First-principles data

Crystal, Space group, Case, Method, Remark, Result, measured
wurtzite ZnS, P63mc, -, PBE+D3(BJ), doubtful: it includes the strain energy of another functional's geometry, formation energy per atom -0.88 eV/atom, "ZnS (sphalerite, F-43m): formation enthalpy -202.92 kJ/mol (298.15 K)"
GeS, -, sheet, WC, -, conduction band minimum below the vacuum level 3.44 eV, -
SnPtSe4, "C2/m, no. 12", -, rev-vdW-DF2, -, unit-cell parameter a 13.01 Å; cell parameter along the b axis 3.821 Å; lattice constant c 6.599 Å; density 7.306 g/cc; average nearest-neighbor distance ⟨dNN⟩ 2.574 Å; β (conventional cell) 119.2 deg, -
fcc aluminum, -, -, DFT-PBE, -, mean atomic volume 16.5 A^3/atom, volume 16.60 Å³/atom (diffraction)
(11-20)-oriented InGaAl3As5 surface, "R3m, no. 160", 6.2 Å thick layer, DFT-HSE06, -, conduction band minimum below the vacuum level 4.68 eV, -
dicalcium nitride (Ca2N), -, "film, in (11-20) orientation,, ≈9 Å thick, Ca → Mg substitution at the outermost Ca sites", DFT-PBE, doubtful: the cell isn't fully relaxed, density of electronic states g(E) within roughly 0.2 eV on either side of the Fermi level 0.376 states/eV per atom, -
(110)-oriented TiCuAl2 surface, "P4/mmm, no. 123", 4.0 Å thick layer, DFT-PBEsol, -, average nearest-neighbor distance ⟨dNN⟩ 2.560 Å; slab thickness between the outermost nuclei 2.353 Å; shortest interatomic distance d_min 2.509 Å, -
Cd4SSeTe2, "R3m, no. 160", "neutral S-on-Se antisite (SSe), supercell of 32 atoms", DFT-r2SCAN, -, theoretical max. energy gap near EF 0.469 eV; theoretical occupied-unoccupied gap 0.469 eV, -
(10-10)-oriented wurtzite boron nitride surface, -, 11.0 Å thick layer, WC, -, ionization energy 6.46 eV, -
ilmenite-type ZnSnO3, R-3, "(0001) surface, 9.4 Å film", DFT-PBEsol, -, surface formation energy 0.46 J/m^2, -
W2SSe3, P2/m, "sheet, 1 layer", HSE06@PBE, doubtful, conduction band minimum below the vacuum level 3.04 eV, -
thorutite (thorium titanate), -, "(010) slab, 5.7 Å thick layer", DFT-PBEsol, -, ionization energy 6.04 eV, -